DFT results

Q: What does MACE-MPA-0 (machine-learned potential) give for Rh2Co7Ag3 (space group P3m1)?
A: The Hill shear modulus is 60.54 GPa, the VRH Young's modulus is 161.2 GPa, the elastic constant C11 is 282.5 GPa, the elastic constant C12 is 138.7 GPa, the elastic constant C13 is 85.22 GPa and the elastic constant C33 is 261.0 GPa.

Q: What does rVV10 give for TeSe5 (space group C2)?
A: The Hill shear modulus is 14.29 GPa, the VRH Young's modulus is 36.31 GPa, the largest normal-mode wavenumber at the simulation cell's Brillouin-zone center is 198.0 1/cm, the enthalpy of mixing ΔH_mix with respect to pure P3121 tellurium and P3121 selenium is -2.757 meV atom⁻¹, the VRH Poisson's ratio is 0.270 and the polycrystalline longitudinal sound velocity is 2.975 km s⁻¹.

Q: What does PET-OMat-S+D3(BJ) (machine-learned potential) give for ordered Sc0.5Al0.5N (space group No. 5)?
A: The Hill shear modulus is 161.7 GPa and the VRH Young's modulus is 393.0 GPa.

Task: estimate the MACE-MPA-0 (machine-learned potential) result for Sc7YN8 (space group No. 166).
Answer: Hill shear modulus 154.0 GPa, VRH Young's modulus 360.4 GPa, elastic constant C11 388.2 GPa, elastic constant C12 80.58 GPa, elastic constant C13 72.50 GPa and elastic constant C33 411.3 GPa

Task: estimate the DFT-PBE result for ordered Ga0.75Al0.25P0.25Sb0.75 (space group No. 8) (remark: doubtful).
Answer: Hill shear modulus 30.65 GPa, VRH Young's modulus 76.27 GPa, VRH Poisson's ratio 0.244 and Vickers hardness (empirical model) 4.628 GPa

Q: What does MACE-MPA-0 (machine-learned potential) give for Li5PCl2 (space group No. 10)?
A: The Hill shear modulus is 9.70 GPa, the VRH Young's modulus is 26.02 GPa, the largest normal-mode wavenumber at the simulation cell's Brillouin-zone center is 452.4 1/cm, the VRH Poisson's ratio is 0.341, the polycrystalline longitudinal sound velocity is 5.119 km s⁻¹ and the polycrystalline shear wave velocity is 2.513 km s⁻¹.

Q: What does CHGNet 0.3.0 (machine-learned potential) give for Hf4C3N (space group No. 221)?
A: The Hill shear modulus is 88.97 GPa, the VRH Young's modulus is 240.8 GPa, the ΔE_mix vs. Fm-3m HfC and Fm-3m HfN is -55.20 meV atom⁻¹, the VRH Poisson's ratio is 0.353, the polycrystalline longitudinal sound velocity is 5.517 km s⁻¹ and the polycrystalline shear wave velocity is 2.629 km s⁻¹.

Task: estimate the PET-MAD-S 1.6+D3(BJ) (machine-learned potential) result for ordered Sb2Se0.5S1.5Te (space group No. 6).
Answer: Hill shear modulus 13.72 GPa, VRH Young's modulus 34.31 GPa, largest normal-mode wavenumber at the simulation cell's Brillouin-zone center 273.2 1/cm, ΔE_mix vs. R-3m Sb2Se2Te and R-3m Sb2S2Te -3.661 meV atom⁻¹ and VRH Poisson's ratio 0.251

Q: What does DFT-PBE give for Rh4MgCaO8 (space group No. 216)?
A: The Hill shear modulus is 40.34 GPa, the VRH Young's modulus is 111.7 GPa, the largest normal-mode wavenumber at the simulation cell's Brillouin-zone center is 634.1 1/cm, the ΔE_mix vs. Fd-3m MgRh2O4 and Fd-3m CaRh2O4 is 14.94 meV atom⁻¹ and the directionally averaged hole effective mass (harmonic mean) is 3.578 m_0.

Task: estimate the PET-OMat-S (machine-learned potential) result for ordered CsSn0.5Ge0.5Br3 (space group No. 123).
Answer: Hill shear modulus 9.99 GPa, VRH Young's modulus 25.83 GPa, elastic constant C11 45.22 GPa, elastic constant C12 8.37 GPa, elastic constant C13 8.53 GPa and elastic constant C33 44.95 GPa

Task: estimate the PET-OMAD-S (machine-learned potential) result for AuZnP3 (space group C2/m).
Answer: Hill shear modulus 27.80 GPa and VRH Young's modulus 74.23 GPa

Task: estimate the DFT (LDA) result for diamond cubic silicon.
Answer: Hill shear modulus 65.81 GPa, VRH Young's modulus 160.9 GPa, elastic constant C11 163.9 GPa, elastic constant C12 63.14 GPa and elastic constant C44 78.69 GPa
In experiments on Si (Fd-3m), the shear modulus is 65.97 GPa (298 K), the Young's modulus is 165 GPa (single crystal, whisker), the C11 is 165.8 GPa (single crystal, 300 K), the C12 is 65 GPa (cubic, single crystal) and the C44 is 79.51 GPa (diamond, single crystal).